Simulation summary

Calculations on the Ta2TiC3(001) surface [Immm] (9.4 Å thick layer) with BLYP yield a work function φ of 3.9 eV.
Calculations on YScTa2O8 [P2] with DFT-PBE yield a calculated band gap of 4.1 eV.
Calculations on MgSn5O6 [Cm] with PBE+D3(BJ) (remark: without LO-TO splitting) yield a highest phonon wavenumber at q = 0 (without LO–TO splitting) of 561 cm-1.
Calculations on Mo substituting for Ti (site 2 of 2) in Ti2HfCN2 [Imm2] (1 in 10) with DFT-PBEsol yield a substitutional energy of 2.5 eV.
Calculations on neutral Si_Ni in L12 trinickel silicide (cell size N_atoms = 32) with DFT-PBEsol yield a N(E) within ~0.4 eV of EF of 0.501 states/eV per atom.
With DFT-PBEsol, we obtain for the (100) facet of NiSi (nickel monosilicide) [Pmmn] (5.9 Å thick layer) a γ_surf of 1.8 J m⁻².
Calculations on PtPdGeSi [Pmc21] with DFT-PBEsol yield a volume of 15 A^3/atom.
Calculations on BaCaZrTiO6 [F-43m] with DFT-HSE06 yield a calculated band gap of 3.9 eV.
Calculations on the K2NiF4-type Sr2VO4(001) surface (19.2 Å thick layer) with DFT-r2SCAN yield a calculated band gap of 0.0 eV. Experimentally, Sr2VO4 (I4/mmm) has a band gap of 0.2 eV (film, optical conductivity).
With DFT-PBEsol, we obtain for neutral V_W in hexagonal tungsten disilicide (in the tungsten-rich limit, using a cell of 27 atoms) a formation energy E_f of 2.2 eV.
With DFT-PBE, we obtain for the InGaN2(11-20) surface [R3m] (8.5 Å thick layer) an EA of 4.6 eV.
Calculations on Ge_Ga in a sheet of InGaTe2 (x_Ge = 11.1%) with HSEsol yield an IP of 4.6 eV.
Calculations on the (010) surface of TiO2 [Pnma] (5.6 Å film) with DFT-HSE06 yield an IP of 8.9 eV. Experiment gives TiO2 (phase not stated) an ionisation energy of 7.3 eV.
With DFT (LDA), we obtain for a sheet of ZrTiN2Cl2 [P2/m] (1 layer) (remark: doubtful: it includes the strain energy of another functional's geometry) a cleavage energy of 0.2 J m⁻².
Calculations on neutral Li_i in MgZnO2 [R-3m] (cell size N_atoms = 28) with DFT-PBE yield a maximum change in position of a host atom of 0.346 Å.
With AM05, we obtain for MgCd2Zn3O6 [P31m] an average electron effective mass of 0.15 mₑ.
With AM05, we obtain for B2 LiHg a N(E) within ~0.4 eV of EF of 0.308 states/eV per atom.
With DFT-PBEsol, we obtain for neutral V_Si in Ge3Si3N8 [R3] (cell size N_atoms = 28) a cell spin magnetic moment of 4 μB.
With DFT-PBE, we obtain for InW [Pm-3m] a density of 13.53 g/cm³, an average nearest-neighbor distance of 2.877 Å, an average distance d_avg from W to the 8 nearest atoms of 2.877 Å and an average distance d_avg from In to the 8 nearest atoms of 2.877 Å.
Calculations on In2NAs [Pmn2_1] with DFT-PBE yield a lattice parameter along the a axis of 3.872 Å, a cell length b of 7.054 Å, a lattice parameter c of 6.363 Å, a density of 6.088 g/cm³, an average nearest-neighbor distance of 2.310 Å and a nearest-neighbor distance averaged over In atoms of 2.217 Å.
With PBE+D3(BJ), we obtain for a 2D form of WMoSe4 [Pmmn] (1-layer-thick film) an EA of 3.7 eV.
With DFT (LDA), we obtain for the (110) surface of CsCl [Pm-3m] (16.8 Å film) an EA of 1.1 eV.
With PET-OMat-S (machine-learned potential), we obtain for the antifluorite magnesium germanide(311) surface (5.8 Å thick layer) a γ_surf of 1.0 J m⁻².
With DFT-r2SCAN, we obtain for Al2SbAs [P-4m2] a highest Γ-point phonon frequency of the simulation cell of 375.0 cm-1 and a mixing energy relative to AlAs and AlSb in the F-43m structure of 39.75 meV per atom.
With Stillinger-Weber (force field), we obtain for Cd2Zn8Te3S3Se4 [Pm] a bulk modulus of 72 GPa.
With DFT-PBEsol, we obtain for the Cs3RbBr2I2(10-10) surface [R-3m] (4.5 Å thick layer) a γ_surf of 0.2 J m⁻².
Calculations on N substituting for O (site 3 of 6) in Mg3InGaO6 [R3m] (1 in 18) with DFT-PBEsol yield a lattice parameter along the a axis of 3.337 Å, a lattice parameter c of 40.70 Å, an avg. dopant–NN distance (4 neighbors) of 2.033 Å and a lattice volume change on a per-atom basis of 0.896 %.
Calculations on C substituting for N (next to 1 Al and 3 In) in InAlN2 [R3m] (1 in 14) with DFT-HSE06 yield a calculated width of the largest electronic gap close to EF of 1.117 eV, a calculated energy gap between occupied and unoccupied states of 0.000 eV and a largest local magnetic moment (spin contribution) of 0.260 μB. Experiment gives Al0.5In0.5N (alloy, wurtzite, P63mc) an optical gap of 2.56 eV (film, sputtered on sapphire, degenerate n-type 10^20-10^21 cm-3, Burstein-Moss shifted).
With vdW-DF-cx, we obtain for LiCdC12 [P6/mmm] a N(E) within ~0.4 eV of EF of 0.128 states/eV per atom.
With r²SCAN+SOC, we obtain for Sb_Sn in SnCdSeTe [R3m] (substitution level 1/7) a N(E) within ~0.4 eV of EF of 0.165 states/eV per atom.
With DFT-PBE, we obtain for the (001) surface of WGe [P213] (10.0 Å film) a calculated band gap of 0.0 eV.
Calculations on neutral B_i in NbRu3Al2 [Cmmm] (relative to the pure elements, supercell of 24 atoms) with DFT-PBEsol yield a formation energy E_f of 1.4 eV.